Q: What does DFT (r2SCAN) give for NiLi6N3 (Cmcm)?
A: The net spin moment is 0.00 μ_B/atom.

Task: estimate the r2SCAN+U result for CrFeSr2O6 (C2/m).
Answer: mean atomic volume 11.5 Å^3/atom

Task: estimate the r2SCAN+U result for Tc2Mo2Ba5O15 (P-3m1).
Answer: net spin moment 0.00 μ_B/atom

Q: What does r2SCAN+U give for WCrCl6F (P4_2/mmc)?
A: The calculated minimum direct band gap is 0.82 eV.

Q: What does DFT (r2SCAN) give for MnLi2OSe (Imma)?
A: The ΔEf is -1.62 eV per atom.

Task: estimate the r2SCAN+U result for VCuF8 (P-1).
Answer: volumetric mass density 3.34 g/cm^3 and energy above the lowest-energy combination of other phases 3 meV per atom

Task: estimate the hybrid DFT (HSE06) result for ThSrLi2O4 (Pmc2_1).
Answer: calculated electronic band gap 5.33 eV

Q: What does DFT-PBEsol give for Fe2CaAsN (Cmcm)?
A: The minimum plasma energy ħω_p over all directions is 2.42 eV, the plasma frequency maximized over polarization directions is 3.30 eV, the root-mean-square band velocity at EF is 2.74 10⁵ m/s, the resistivity–mean free path product is 15.6 10⁻¹⁶ Ω m², the ρλ along the best axis is 12.9 10⁻¹⁶ Ω m² and the resistivity scaling figure of merit ρ0 × λ (worst axis) is 23.2 10⁻¹⁶ Ω m².

Q: What does DFT (r2SCAN) give for Rh2FeAs (I4/mmm)?
A: The ΔEf is -0.20 eV per atom.

Q: What does r2SCAN+rVV10 give for Ga2Sr3As4 (C2/c)?
A: The ΔEf is -1.06 eV per atom.

Q: What does DFT (r2SCAN) give for Pd4Rh8Te5 (I4/m)?
A: The calculated electronic band gap is 0.00 eV.

Task: estimate the DFT-PBE result for CsYMgTe3 (Cmcm).
Answer: calculated electronic band gap 1.77 eV

Task: estimate the DFT (r2SCAN) result for AlRh4Mn2Si (P4/mmm).
Answer: ΔEf -0.83 eV per atom

Q: What does DFT-PBEsol give for chalcopyrite copper gallium telluride?
A: The net spin moment is 0.00 μ_B/atom.

Task: estimate the r2SCAN+rVV10 result for K2ReI6 (Fm-3m).
Answer: mean atomic volume 38.9 Å^3/atom
In experiments on K2ReI6 (Pc), the volume is 38.75 Å³/atom (295 K, diffraction).

Q: What does r2SCAN+U give for Fe2Ni3Li2O7 (Cm)?
A: The maximum local magnetic moment is 3.94 Bohr magnetons, the magnetisation μ0M is 0.00 T and the FM stabilisation energy against the most favourable competing order is -119 meV per magnetic atom.